DFT results

r2SCAN meta-GGA run on cubic ZrTaAl4 [F-43m] (remark: metallic, and in good metals electrons carry most of the heat) finished: Wiedemann–Franz estimate of the electron thermal conductivity in PBEsol at 300 K = 34 W/(m·K), ratio of bulk modulus to shear modulus = 1.40, longitudinal sound velocity v_L = 6.55 km s⁻¹, transverse speed of sound = 3.96 km s⁻¹, Debye sound velocity v_D = 4.38 km s⁻¹, T_Debye = 512 K, κ_ph,min = 1.2 W/(m·K)
r2SCAN meta-GGA run on tetragonal Ir2ZnAl [P4/mmm] (remark: metallic, and in good metals electrons carry most of the heat) finished: electronic contribution to the thermal conductivity at 300 K (Wiedemann–Franz law) = 250 W/(m·K), ratio of bulk modulus to shear modulus = 1.96, longitudinal sound velocity v_L = 5.26 km s⁻¹, transverse speed of sound = 2.90 km s⁻¹, Debye sound velocity v_D = 3.23 km s⁻¹, T_Debye = 405 K, κ_ph,min = 1.1 W/(m·K)
r2SCAN meta-GGA run on tetragonal ScMgAu2 [P4/mmm] (remark: metallic, and in good metals electrons carry most of the heat) finished: electronic contribution to the thermal conductivity at 300 K (Wiedemann–Franz law) = 53 W/(m·K), ratio of bulk modulus to shear modulus = 2.61, longitudinal sound velocity v_L = 3.74 km s⁻¹, transverse speed of sound = 1.88 km s⁻¹, Debye sound velocity v_D = 2.11 km s⁻¹, T_Debye = 238 K, κ_ph,min = 0.60 W/(m·K)
r2SCAN meta-GGA run on TiTa3Mo2 [P4/mmm] (remark: metallic, and in good metals electrons carry most of the heat) finished: electronic contribution to the thermal conductivity at 300 K (Wiedemann–Franz law) = 27 W/(m·K), ratio of bulk modulus to shear modulus = 3.17, longitudinal sound velocity v_L = 4.70 km s⁻¹, transverse speed of sound = 2.22 km s⁻¹, Debye sound velocity v_D = 2.50 km s⁻¹, T_Debye = 289 K, κ_ph,min = 0.77 W/(m·K)
r2SCAN meta-GGA run on BaLaSn [I4/mmm] (remark: metallic, and in good metals electrons carry most of the heat) finished: electronic contribution to the thermal conductivity at 300 K (Wiedemann–Franz law) = 4.3 W/(m·K), ratio of bulk modulus to shear modulus = 1.62, longitudinal sound velocity v_L = 3.20 km s⁻¹, transverse speed of sound = 1.86 km s⁻¹, Debye sound velocity v_D = 2.07 km s⁻¹, T_Debye = 179 K, κ_ph,min = 0.33 W/(m·K)
r2SCAN meta-GGA run on monoclinic TaW3 [P2/m] (remark: metallic, and in good metals electrons carry most of the heat) finished: electronic contribution to the thermal conductivity at 300 K (Wiedemann–Franz law) = 160 W/(m·K), ratio of bulk modulus to shear modulus = 2.25, longitudinal sound velocity v_L = 4.99 km s⁻¹, transverse speed of sound = 2.64 km s⁻¹, Debye sound velocity v_D = 2.95 km s⁻¹, T_Debye = 346 K, κ_ph,min = 0.89 W/(m·K)
r2SCAN meta-GGA run on cubic Cu3TiSe4 [P-43m] (remark: metallic, and in good metals electrons carry most of the heat) finished: electronic contribution to the thermal conductivity at 300 K (Wiedemann–Franz law) = 5.0 W/(m·K), ratio of bulk modulus to shear modulus = 2.10, longitudinal sound velocity v_L = 3.17 km s⁻¹, transverse speed of sound = 1.71 km s⁻¹, Debye sound velocity v_D = 1.91 km s⁻¹, T_Debye = 202 K, κ_ph,min = 0.46 W/(m·K)
r2SCAN meta-GGA run on cubic Li2CdSn [Fm-3m] (remark: metallic, and in good metals electrons carry most of the heat) finished: electronic contribution to the thermal conductivity at 300 K (Wiedemann–Franz law) = 28 W/(m·K), ratio of bulk modulus to shear modulus = 2.34, longitudinal sound velocity v_L = 3.39 km s⁻¹, transverse speed of sound = 1.77 km s⁻¹, Debye sound velocity v_D = 1.98 km s⁻¹, T_Debye = 222 K, κ_ph,min = 0.55 W/(m·K)
r2SCAN meta-GGA run on tetragonal SrRu2GeAs [I4mm] (remark: metallic, and in good metals electrons carry most of the heat) finished: electronic contribution to the thermal conductivity at 300 K (Wiedemann–Franz law) = 29 W/(m·K), ratio of bulk modulus to shear modulus = 1.50, longitudinal sound velocity v_L = 4.72 km s⁻¹, transverse speed of sound = 2.80 km s⁻¹, Debye sound velocity v_D = 3.10 km s⁻¹, T_Debye = 345 K, κ_ph,min = 0.80 W/(m·K)
r2SCAN meta-GGA run on Sc2SnSb [Cmcm] (remark: metallic, and in good metals electrons carry most of the heat) finished: electronic contribution to the thermal conductivity at 300 K (Wiedemann–Franz law) = 19 W/(m·K), ratio of bulk modulus to shear modulus = 1.93, longitudinal sound velocity v_L = 4.66 km s⁻¹, transverse speed of sound = 2.58 km s⁻¹, Debye sound velocity v_D = 2.87 km s⁻¹, T_Debye = 294 K, κ_ph,min = 0.64 W/(m·K)
r2SCAN meta-GGA run on Ti5VC6 [C2/m] (remark: metallic, and in good metals electrons carry most of the heat) finished: electronic contribution to the thermal conductivity at 300 K (Wiedemann–Franz law) = 34 W/(m·K), ratio of bulk modulus to shear modulus = 1.35, longitudinal sound velocity v_L = 10.4 km s⁻¹, transverse speed of sound = 6.33 km s⁻¹, Debye sound velocity v_D = 6.99 km s⁻¹, T_Debye = 969 K, κ_ph,min = 2.8 W/(m·K)
r2SCAN meta-GGA run on tetragonal Ta2Sn [I4/mmm] (remark: metallic, and in good metals electrons carry most of the heat) finished: electronic contribution to the thermal conductivity at 300 K (Wiedemann–Franz law) = 38 W/(m·K), ratio of bulk modulus to shear modulus = 1.93, longitudinal sound velocity v_L = 4.63 km s⁻¹, transverse speed of sound = 2.56 km s⁻¹, Debye sound velocity v_D = 2.85 km s⁻¹, T_Debye = 318 K, κ_ph,min = 0.76 W/(m·K)
r2SCAN meta-GGA run on bcc Ta (remark: metallic, and in good metals electrons carry most of the heat) finished: electronic contribution to the thermal conductivity at 300 K (Wiedemann–Franz law) = 51 W/(m·K), ratio of bulk modulus to shear modulus = 3.07, longitudinal sound velocity v_L = 4.19 km s⁻¹, transverse speed of sound = 2.00 km s⁻¹, Debye sound velocity v_D = 2.25 km s⁻¹, T_Debye = 255 K, κ_ph,min = 0.66 W/(m·K); vs experiment: longitudinal speed of sound 4.1 km/s (polycrystal, 293 K), transverse speed of sound 2 km/s (293 K), Debye temperature 240 K (compiled low-temperature limit)
r2SCAN meta-GGA run on hexagonal ordered Nb2In0.5Ga0.5C [P-6m2] (remark: metallic, and in good metals electrons carry most of the heat) finished: electronic contribution to the thermal conductivity at 300 K (Wiedemann–Franz law) = 26 W/(m·K), ratio of bulk modulus to shear modulus = 1.65, longitudinal sound velocity v_L = 6.35 km s⁻¹, transverse speed of sound = 3.68 km s⁻¹, Debye sound velocity v_D = 4.08 km s⁻¹, T_Debye = 491 K, κ_ph,min = 1.2 W/(m·K)
r2SCAN meta-GGA run on LuAgSn [P63mc] (remark: metallic, and in good metals electrons carry most of the heat) finished: electronic contribution to the thermal conductivity at 300 K (Wiedemann–Franz law) = 28 W/(m·K), ratio of bulk modulus to shear modulus = 1.84, longitudinal sound velocity v_L = 3.79 km s⁻¹, transverse speed of sound = 2.13 km s⁻¹, Debye sound velocity v_D = 2.37 km s⁻¹, T_Debye = 249 K, κ_ph,min = 0.56 W/(m·K)
r2SCAN meta-GGA run on L12 ScIr3 (remark: metallic, and in good metals electrons carry most of the heat) finished: electronic contribution to the thermal conductivity at 300 K (Wiedemann–Franz law) = 35 W/(m·K), longitudinal sound velocity v_L = 5.00 km s⁻¹, transverse speed of sound = 2.67 km s⁻¹, Debye sound velocity v_D = 2.98 km s⁻¹, T_Debye = 360 K, κ_ph,min = 0.94 W/(m·K)
r2SCAN meta-GGA run on orthorhombic ScRhPdPt [Pmmm] (remark: metallic, and in good metals electrons carry most of the heat) finished: electronic contribution to the thermal conductivity at 300 K (Wiedemann–Franz law) = 43 W/(m·K), ratio of bulk modulus to shear modulus = 2.30, longitudinal sound velocity v_L = 5.02 km s⁻¹, transverse speed of sound = 2.63 km s⁻¹, Debye sound velocity v_D = 2.94 km s⁻¹, T_Debye = 352 K, κ_ph,min = 0.92 W/(m·K)
r2SCAN meta-GGA run on hexagonal LaZnSi [P-6m2] (remark: metallic, and in good metals electrons carry most of the heat) finished: electronic contribution to the thermal conductivity at 300 K (Wiedemann–Franz law) = 11 W/(m·K), ratio of bulk modulus to shear modulus = 1.30, longitudinal sound velocity v_L = 5.38 km s⁻¹, transverse speed of sound = 3.32 km s⁻¹, Debye sound velocity v_D = 3.66 km s⁻¹, T_Debye = 385 K, κ_ph,min = 0.84 W/(m·K)
r2SCAN meta-GGA run on trigonal SrMgAu2Zn2 [P-3m1] (remark: metallic, and in good metals electrons carry most of the heat) finished: electronic contribution to the thermal conductivity at 300 K (Wiedemann–Franz law) = 65 W/(m·K), ratio of bulk modulus to shear modulus = 2.48, longitudinal sound velocity v_L = 3.48 km s⁻¹, transverse speed of sound = 1.78 km s⁻¹, Debye sound velocity v_D = 1.99 km s⁻¹, T_Debye = 215 K, κ_ph,min = 0.51 W/(m·K)
r2SCAN meta-GGA run on CaMg2 [P63/mmc] (remark: metallic, and in good metals electrons carry most of the heat) finished: electronic contribution to the thermal conductivity at 300 K (Wiedemann–Franz law) = 59 W/(m·K), ratio of bulk modulus to shear modulus = 1.41, longitudinal sound velocity v_L = 5.98 km s⁻¹, transverse speed of sound = 3.61 km s⁻¹, Debye sound velocity v_D = 3.99 km s⁻¹, T_Debye = 390 K, κ_ph,min = 0.79 W/(m·K); vs experiment: Debye temperature 426 K (from elastic constants)
r2SCAN meta-GGA run on hexagonal CaGa2 [P63/mmc] (remark: metallic, and in good metals electrons carry most of the heat) finished: electronic contribution to the thermal conductivity at 300 K (Wiedemann–Franz law) = 23 W/(m·K), ratio of bulk modulus to shear modulus = 1.15, longitudinal sound velocity v_L = 5.03 km s⁻¹, transverse speed of sound = 3.19 km s⁻¹, Debye sound velocity v_D = 3.51 km s⁻¹, T_Debye = 379 K, κ_ph,min = 0.83 W/(m·K)
r2SCAN meta-GGA run on tetragonal ScGe [I41/amd] (remark: metallic, and in good metals electrons carry most of the heat) finished: electronic contribution to the thermal conductivity at 300 K (Wiedemann–Franz law) = 12 W/(m·K), ratio of bulk modulus to shear modulus = 1.77, longitudinal sound velocity v_L = 5.72 km s⁻¹, transverse speed of sound = 3.25 km s⁻¹, Debye sound velocity v_D = 3.61 km s⁻¹, T_Debye = 403 K, κ_ph,min = 0.95 W/(m·K)
r2SCAN meta-GGA run on orthorhombic MgPdCuAu [Pmmm] (remark: metallic, and in good metals electrons carry most of the heat) finished: electronic contribution to the thermal conductivity at 300 K (Wiedemann–Franz law) = 170 W/(m·K), ratio of bulk modulus to shear modulus = 2.37, longitudinal sound velocity v_L = 4.38 km s⁻¹, transverse speed of sound = 2.28 km s⁻¹, Debye sound velocity v_D = 2.55 km s⁻¹, T_Debye = 308 K, κ_ph,min = 0.82 W/(m·K)
r2SCAN meta-GGA run on tetragonal TbCu4Al8 [I4/mmm] (remark: metallic, and in good metals electrons carry most of the heat) finished: electronic contribution to the thermal conductivity at 300 K (Wiedemann–Franz law) = 54 W/(m·K), ratio of bulk modulus to shear modulus = 1.56, longitudinal sound velocity v_L = 6.29 km s⁻¹, transverse speed of sound = 3.70 km s⁻¹, Debye sound velocity v_D = 4.10 km s⁻¹, T_Debye = 495 K, κ_ph,min = 1.3 W/(m·K)